cubic Ba₂SrCa (space group #216), neutral barium antisite on the calcium site, 32-atom cell, from the pure elements; DFT (PBEsol); formation energy 0.0 eV
Hf2TiZrO8 (space group I-4), neutral Zr-on-Hf antisite (8-fold site), 48-atom cell; r2SCAN meta-GGA; mean outward shift of the defect site's first shell of neighbours 0.011 Å; largest shift of a host atom 0.015 Å
rhombohedral Hf₂Nb₂TiC₅ (space group #160), neutral hafnium vacancy (site 1 of 2), 40-atom cell; HSE06 hybrid DFT; density of states within about 0.4 eV of the Fermi level 0.190 states/eV per atom
tetragonal MoCr₈(101) (space group #139), 10.8 Å film; DFT-LDA; computed band gap 0.0 eV
monoclinic Bi₂Si₂O₇(110) (space group #12), 11.1 Å film; HSE06 hybrid DFT; electron affinity 3.0 eV
Fe2Pt3 (space group Fdd2), neutral Pt vacancy (site 2 of 2), 30-atom cell, Pt-rich; r2SCAN meta-GGA; formation energy 1.6 eV
tetragonal Au₂GaSb(110) (space group #122), 9.6 Å film; HISS (remark: doubtful: the cell's symmetry or starting geometry may have kept it from a lower structure); work function 4.8 eV
monoclinic Ba₂Sr₃SnS₆ (space group #5); PBE0 (remark: doubtful: it includes the strain energy of another functional's geometry); energy of mixing from Ba5SnS6 and Sr5SnS6 in the C2/m structure 8.831 meV/atom
Na2Tl3Br5 (space group C2/m); DFT (PBEsol); bulk modulus 19 GPa
orthorhombic BaMg₂AuSi (space group #42); MS-PBEl; density of states within about 0.4 eV of the Fermi level 0.407 states/eV per atom
orthorhombic AgInHfS₄ (space group #74), substitutional cadmium impurity at the indium site, 1 in 4; r2SCAN meta-GGA; lattice constant a 7.425 Å; lattice constant b 7.657 Å; lattice constant c 11.10 Å; mean distance from the doped site to its 6 nearest neighbours 2.705 Å; change in volume per atom 0.188 %
tetragonal Cs₂Cd₂AsBi (space group #99); r2SCAN meta-GGA; lattice constant a 4.874 Å; lattice constant c 8.960 Å
GeAs2Te4 (space group R-3m), Mn substituting for Ge, 1 in 4; SevenNet-0 (machine-learned potential) (remark: doubtful: it includes the strain energy of another functional's geometry); substitution energy -0.2 eV
OsTe2 (space group Pnnm), (010) surface, 9.6 Å film; r2SCAN meta-GGA; work function 4.9 eV
zinc-blende indium monobismuthide; DFT-LDA; density of states within about 0.4 eV of the Fermi level 0.143 states/eV per atom
full-Heusler VCo₂Ga; DFT (PBEsol); volume 11 Å³/atom [experimental value: volume = 12.08 Å³/atom (diffraction)]
V2W, (10-10) film, about 11 Å thick ({211} on the underlying cubic axes); MS-PBEl; work function 3.8 eV
Y3Cu2 (space group Cmmm), (100) surface, 6.6 Å film; DFT (PBEsol); density of states within about 0.2 eV of the Fermi level 1.395 states/eV per atom
Sc5Pb3 (space group P63/mcm), Sb substituting for Pb, 1 in 12; PET-OMAD-S (machine-learned potential); substitution energy -1.0 eV
monoclinic Mg₃CdZn₂S₆ (space group #8); sX-LDA; computed widest gap near the Fermi level 2.903 eV; computed gap between filled and empty levels 2.903 eV
triclinic Co₄Pt₆Ni₂CuAu₃ (space group #1); HSE06 hybrid DFT; computed band gap 0.0 eV
tetragonal RhAl₈(100) (space group #139), 4.2 Å film; WC (remark: doubtful); density of states within about 0.2 eV of the Fermi level 0.618 states/eV per atom
hexagonal BaTlSb(10-10) (space group #186), 12.6 Å film; DFT (PBEsol); surface energy 0.7 J/m2
bcc elemental iron, substitutional aluminum atom, 1 in 32; MACE-MPA-0 (machine-learned potential); substitution energy -0.8 eV